Computed values

r2SCAN+rVV10 run on Sn₂TiTe₂Se₄ (space group C2/m), -3% biaxial strain in the (001) plane finished: lattice constant a = 6.634 Å, lattice constant b = 11.20 Å, lattice constant c = 6.542 Å, density = 5.854 g/cm³, mean distance to the nearest neighbour = 2.647 Å, shortest distance from Sn to its first shell of neighbours = 2.677 Å
DFT (PBEsol) run on TiCo2 (space group Cmmm) finished: density of states within about 0.2 eV of the Fermi level = 1.054 states/eV per atom, spin polarisation near the Fermi level = -20.36 %, largest spin moment on one atom = 0.263 μB
r2SCAN meta-GGA run on Ba₂LuRuO₆ (barium lutetium ruthenium oxide) (space group P4/mmm), on the lattice of Sr2LuRuO6 finished: density of states within about 0.2 eV of the Fermi level = 0.210 states/eV per atom, largest spin moment on one atom = 1.880 μB; vs lab value: Ba2LuRuO6 (Fm-3m): ordered moment 2.43 μB (for Ru, with the magnetic form factor of Zr⁺, at 5 K, by neutron diffraction, on a powder)
DFT (PBEsol) run on PbSiAs2 (space group I-42d) finished: volume = 24 Å³/atom
DFT (PBEsol) run on Ti-Nb-Cu compound Ti₂Nb₃Cu₅ (space group P4/mmm) finished: formation energy = 0.0 eV/atom
DFT (PBEsol) run on ordered Hf₃Te₀.₇₅S₀.₂₅ (space group P1) finished: volume = 21 Å³/atom
LDA+SOC run on Sn₃MgS₄ (tin magnesium sulfide) (space group Pm3̄m) finished: computed band gap = 0.0 eV
r2SCAN meta-GGA run on CrPt4Au3 (space group I4/mmm) finished: density of states within about 0.2 eV of the Fermi level = 0.604 states/eV per atom, spin polarisation near the Fermi level = 30.19 %, largest spin moment on one atom = 3.355 μB
HSE12s run on PbMnWO₆ (lead manganese tungsten oxide) (space group P312), spins up-up-down-down (remark: doubtful: the k-mesh, or the interpolation on it, may be too coarse) finished: energy relative to the parallel start = 1.316 meV per Mn atom
r2SCAN meta-GGA run on MoTiSn₂Se₈ (molybdenum titanium tin selenide) (space group C2/m) finished: formation energy = -0.6 eV/atom
DFT (PBEsol) run on RbLiZnTe₂ (rubidium lithium zinc telluride) (space group I4̄m2) (remark: doubtful) finished: hole mass (harmonic mean over directions) = 0.447 m_e
r2SCAN meta-GGA run on Zr₃NbAl₂C₂ (zirconium niobium aluminum carbide) (space group P3m1) finished: lattice constant a = 3.260 Å, lattice constant c = 14.40 Å, density = 5.569 g/cm³, mean distance to the nearest neighbour = 2.438 Å